First-principles data

Formula & Symmetry & System & Theory & Remark & Result & experimental value \\
\hline
Heusler ZrAu2In & Fm-3m & neutral Zr-on-In antisite, 32-atom cell, from the pure elements & BLYP & doubtful: it includes the strain energy of another functional's geometry & defect formation energy -0.3 eV & - \\
LiGaO2 (lithium gallate) & I-42d & (110) surface plane, 9.5 Å film & WC & - & calculated electronic band gap 2.7 eV & bulk LiGaO2 (Pna21): band gap 5.6 eV (powder, optical band gap) \\